Compound & Space group & Case & Method & Calculated VBM–CBM gap [eV] & lab value \\
\hline
orthorhombic GaIn$_3$Te$_2$Se$_2$ & No. 22 & - & rev-vdW-DF2 & 0.00 & - \\
tetragonal MgAlCH & No. 123 & - & RPBE & 0.00 & - \\
monoclinic TiSiN$_2$O & No. 9 & uniaxial [001] strain of -1% & HSEsol & 3.78 & - \\
tetragonal TaHf$_2$ScO$_8$ & No. 82 & - & DFT (PBE) & 3.77 & - \\
AuO2F6 & P-1 & +4.5% biaxial strain in the (001) plane, other dimensions held & r2SCAN+D3(BJ) & 0.00 & - \\
rhombohedral Ti$_2$SrBaO$_6$ & No. 160 & - & DFT (PBE) & 2.35 & Ba0.5Sr0.5TiO3 (alloy, Pm-3m): optical gap = 3.2 eV (film, spin-coated at 8000 rpm on Si(100), annealed 850 C, reflectance Tauc plot) \\
LiPd4CuAl2 & R-3m & on the lattice of LiPd4AgAl2 & DFT (PBEsol) & 0.00 & - \\
trigonal Al$_2$GaPAs$_2$ & No. 156 & ε$_{biax}$ = +2.25% in the (0001) plane, all other strains zero & WC & 0.67 & - \\
stannite-type SnZnCu$_2$Se$_4$ & - & - & HSE06 hybrid DFT & 0.60 & SnZnCu2Se4 (kesterite, I-4): band gap = 1.0 eV (approximate value) \\
zinc-blende SiC & - & - & DFT-LDA & 1.33 & band gap = 2.2 eV (β (cubic, diamond-type)) \\
rock-salt LiBr & - & - & GW (G0W0 from PBE) & 7.26 & band gap = 7.6 eV \\
cubic ZnMg$_3$O$_4$ & No. 221 & under +2.25% shear between [001] and [110] & GW (G0W0 from PBEsol) & 4.48 & - \\
HfZrSnO6 & P3m1, trigonal & at 15 GPa & GW (G0W0 from PBE) & 4.29 & - \\
tetragonal In$_2$PAs & No. 115 & under biaxial strain of +1.2% in the (001) plane & PBE+D3 & 0.00 & - \\
zinc-blende InP & No. 216 & - & GW (G0W0 from PBEsol) & 1.18 & band gap = 1.35 eV (cubic (-43m)) \\
GaAlN2 & R3m & R3m order with 25% unlike pairs & HSE06@PBE & 3.66 & - \\